Calculated properties

lithium metaborate (I-42d), neutral O vacancy (V_O), 32-atom cell / PBE0@PBE / calculated largest gap near EF: 7.214 eV / calculated HOMO-LUMO gap: 7.214 eV [experiment: undoped LiBO2 (P21/c): optical gap 7.56 eV (vacuum-UV transmission cutoff)]
ordered Sb₂Se₁.₅Te₁.₅ (Pm), 2D slab, 1 layer / r2SCAN+D3(BJ) (remark: doubtful) / E_vac − E_CBM: 4.63 eV
Co₄Cu₃Ag intermetallic (P-6m2) / WC (remark: doubtful: it includes the strain energy of another functional's geometry) / mixing enthalpy with respect to P-6m2 CoAg and P-6m2 CoCu: 25.66 meV per atom
rhombohedral bismuth triiodide, 2D slab, 3 layers / PBE+D3(BJ) / E_vac − E_CBM: 3.94 eV
ordered Zr₀.₅Ti₀.₅SeTe, neutral Se-on-Te antisite defect (Se_Te) (next to 1 Ti and 2 Zr) in a sheet, 36-atom cell, from the pure elements / DFT-LDA (remark: doubtful: it includes the strain energy of another functional's geometry) / ΔEf: -0.55 eV
Hf3P2Se3 (P-62m) / GGA-PBE / theoretical density: 8.276 g/cm^3 / mean NN distance: 2.643 Å / cell parameter a: 7.392 Å / c lattice constant: 3.537 Å / average distance from Se to its 3 nearest neighbors: 2.603 Å
iron (111) surface (Fm-3m), 9.8 Å film / GGA-PBEsol (remark: doubtful) / work function Φ: 5.28 eV [experiment: Fe (Im-3m): work function 4.81 eV ((111) face)]
L12 Mg3In (Pm-3m), neutral B interstitial, 32-atom cell / GGA-PBE / near-Fermi-level density of states (DOS, window half-width ≈ 0.4 eV): 0.355 states/eV per atom
InGa2PAs2 (Imm2), (100) surface, 8.1 Å film / PBE+D3(BJ) / ionization energy: 5.01 eV
GaIn₅N₃As₃ (P31m) / DFT-LDA / near-Fermi-level density of states (DOS, window half-width ≈ 0.4 eV): 0.224 states/eV per atom
rock-salt ZrN (Fm-3m), Hf substituting for Zr, 1 in 16 / GGA-PBE / near-Fermi-level density of states (DOS, window half-width ≈ 0.4 eV): 0.311 states/eV per atom
ordered Cd₀.₅Zn₀.₅Se₀.₃₇₅Te₀.₆₂₅ (Pm) / r²SCAN / cell parameter a: 7.589 Å / cell length b: 4.357 Å / c lattice constant: 14.42 Å / theoretical density: 5.607 g/cm^3 / mean NN distance: 2.591 Å / β (conventional cell): 99.75 °
Hf3ZrO8 (Amm2), neutral Hf vacancy (site 1 of 2), 24-atom cell, from the pure elements / LAK (remark: doubtful: it includes the strain energy of another functional's geometry) / ΔEf: 18.96 eV
Hf4Ni4Si3Ge (P-43m) / r²SCAN / calculated band gap: 0.76 eV
Ag₈S₃O (F-43m) / PBE+D3(BJ) (remark: doubtful: it includes the strain energy of another functional's geometry) / E_f: 0.04 eV atom⁻¹
B1 barium sulfide / GGA-PBE (remark: doubtful: it includes the strain energy of another functional's geometry) / E_f: -2.07 eV atom⁻¹ [experiment: formation enthalpy -2.411 eV/atom (291 K)]
disilicon dinitride oxide, thin film exposing the (110) face, about 9 Å thick, with As for the outermost N / LAK / E_vac − E_CBM: 4.58 eV
InGaAl2O6 (R3) / GGA-PBE / incompressibility: 191 GPa
monoclinic hafnium oxide (010) surface, 5.2 Å film / MACE-MPA-0 (machine-learned potential) / surface formation energy: 2.36 J/m^2
ordered Al₀.₂₅Ga₀.₇₅P₀.₅As₀.₅ (Pm) / PET-OMAD-S (machine-learned potential) / E_f: -0.39 eV atom⁻¹
NiRu intermetallic (P4/mmm), (101) face, 12.7 Å film / AM05 / work function Φ: 4.97 eV
WV₆N₇ (tungsten vanadium nitride) (R-3), neutral N self-interstitial (Nᵢ), 28-atom cell, from the pure elements / PET-OMat-S (machine-learned potential) / ΔEf: 4.08 eV
vanadium(III) oxychloride (Pmmn) / rev-vdW-DF2 / average volume per atom: 16.2 Å3/atom [experiment: volume 16.44 Å³/atom (diffraction)]
scheelite-type silver perrhenate / GGA-PBE / cell parameter a: 5.585 Å / c lattice constant: 11.59 Å / theoretical density: 6.580 g/cm^3 / mean NN distance: 1.879 Å / minimum distance between any two atoms: 1.749 Å [experiment: a = 5.35 Å (scheelite type), density 6.933 g/cm³]
AlInO₃ (aluminum indium oxide) (R3c), Sn-for-In substitution (Sn_In), 1 in 8 / GGA-PBEsol / substitution energy E_sub: 1.33 eV
FeNiTe₂ (iron nickel telluride) (P-3m1), (11-20) face, 7.8 Å film / GGA-PBEsol (remark: doubtful) / near-Fermi-level density of states (DOS, window half-width ≈ 0.2 eV): 0.856 states/eV per atom
Ta2VC3 (C2/c) / GGA-PBEsol / near-Fermi-level density of states (DOS, window half-width ≈ 0.4 eV): 0.437 states/eV per atom
SrCu₂Sb₂ (strontium copper antimonide) (P4/nmm) / r²SCAN / cell parameter a: 4.566 Å / c lattice constant: 10.77 Å / theoretical density: 6.777 g/cm^3 / mean NN distance: 2.784 Å / minimum distance between any two atoms: 2.567 Å [experiment: a = 4.516, c = 10.901 Å (CaBe2Ge2-type tetragonal, 300 K, powder XRD)]
CuPt-ordered InGaAs2 (R3m), (11-20) surface, 8.3 Å film / r²SCAN / E_vac − E_CBM: 3.83 eV
δ′-NbN (P63/mmc), (10-10) surface, 7.8 Å film / GGA-PBE / work function Φ: 3.62 eV [experiment: NbN (phase not stated): work function 3.92 eV]
cubic perovskite strontium titanate / AM05+U / G_VRH: 114.5 GPa / Hill-averaged Young's modulus: 282.6 GPa / C11: 337.3 GPa / C12: 96.47 GPa / C44: 110.8 GPa [experiment: shear modulus 117 GPa (perovskite, isotropic aggregate value), Young's modulus 267 GPa, C11 316 GPa (cubic, single crystal, 298 K, adiabatic), C12 100.64 GPa (cubic, single crystal, 298 K), C44 120.8 GPa (cubic perovskite, single crystal, 295 K, resonant ultrasound spectroscopy)]
kotulskite (palladium monotelluride), In-for-Pd substitution (In_Pd), 1 in 16 / r²SCAN / near-Fermi-level density of states (DOS, window half-width ≈ 0.4 eV): 0.512 states/eV per atom